Computed values

With r2SCAN+D3(BJ)-ATM+SOC, we obtain for Cd3Mg2SeTe4 (I-4m2) a mean atomic volume of 32.5 Å³/atom.

With DFT (PBEsol), we obtain for Mg3ZnO4 (Pmm2) (at 8 GPa) a mean atomic volume of 10.6 Å³/atom.

With DFT (r2SCAN), we obtain for LiSePS (Pm) a mean atomic volume of 19.5 Å³/atom.

With r2SCAN+D3(BJ)-ATM, we obtain for ZnTlAlSeTe3 (P1) a mean atomic volume of 30.7 Å³/atom.

Calculations on Tl3VO4 (Imm2) with SG4 yield a mean atomic volume of 19.2 Å³/atom.

With r2SCAN+D4, we obtain for ZnInGaTe4 (I-4) a mean atomic volume of 31.9 Å³/atom.

Calculations on PdIn (Pm-3m) with SOGGA yield a mean atomic volume of 16.9 Å³/atom.

With DFT (r2SCAN), we obtain for Ba6InGaO10 (I-42m) a mean atomic volume of 17.7 Å³/atom.

Experimentally, unstrained Sn (I41/amd) has a volume of 27.05 Å³/atom (diffraction). Calculations on white tin (Sn) (+2.4% biaxial strain parallel to (100)) with DFT (PBEsol) yield a mean atomic volume of 27.1 Å³/atom.

Calculations on RbNaGa2Si2 (P4mm) with BEEF-vdW yield a mean atomic volume of 26.1 Å³/atom.

Experimentally, unstrained ZnS (8-layer polytype, P63mc) has a volume of 19.71 Å³/atom (diffraction). With hybrid DFT (HSE06), we obtain for 8H-ZnS (P63mc) (-3.6% biaxial strain in the (10-10) plane) a mean atomic volume of 19.1 Å³/atom.

Calculations on InAl3P3Sb (Pmm2) (+1.5% biaxial strain in the (001) plane) with r2SCAN-L yield a mean atomic volume of 24.0 Å³/atom.

With HISS, we obtain for Pd2CuSn4 (R-3m) (under 1 GPa) a mean atomic volume of 20.3 Å³/atom.

Calculations on InAl2PN2 (P3m1) with DFT (PBEsol) yield a mean atomic volume of 15.0 Å³/atom.

Calculations on CaIn2Si2 (C2/m) with hybrid DFT (HSE06) yield a mean atomic volume of 24.4 Å³/atom.

Calculations on KSc2BiO6 (R3) (at 8 GPa) with hybrid DFT (HSE06) yield a mean atomic volume of 12.7 Å³/atom.

Calculations on HfZrZnGa (I-4m2) with DFT (r2SCAN) yield a mean atomic volume of 18.1 Å³/atom.

With MACE-MPA-0 (machine-learned potential), we obtain for FePd3 (P4/mmm) a mean atomic volume of 14.8 Å³/atom.

With DFT (PBEsol), we obtain for MgZnHg4Se4Te2 (Cm) (under 2 GPa) a mean atomic volume of 27.9 Å³/atom.

Calculations on Ag2TlBSe4 (I-4) with MACE-MPA-0 (machine-learned potential) yield a mean atomic volume of 24.7 Å³/atom.

Calculations on Cu2HgGeTeS2Se (Cm) with DFT (PBEsol) yield a mean atomic volume of 22.3 Å³/atom.

Calculations on Pb2HfNbO6 (R3m) with DFT-LDA yield a mean atomic volume of 13.2 Å³/atom.

With hybrid DFT (HSE06), we obtain for ScCoPdIn (F-43m) a mean atomic volume of 16.9 Å³/atom.

With rVV10, we obtain for GeSH2 (Cm) a mean atomic volume of 19.0 Å³/atom.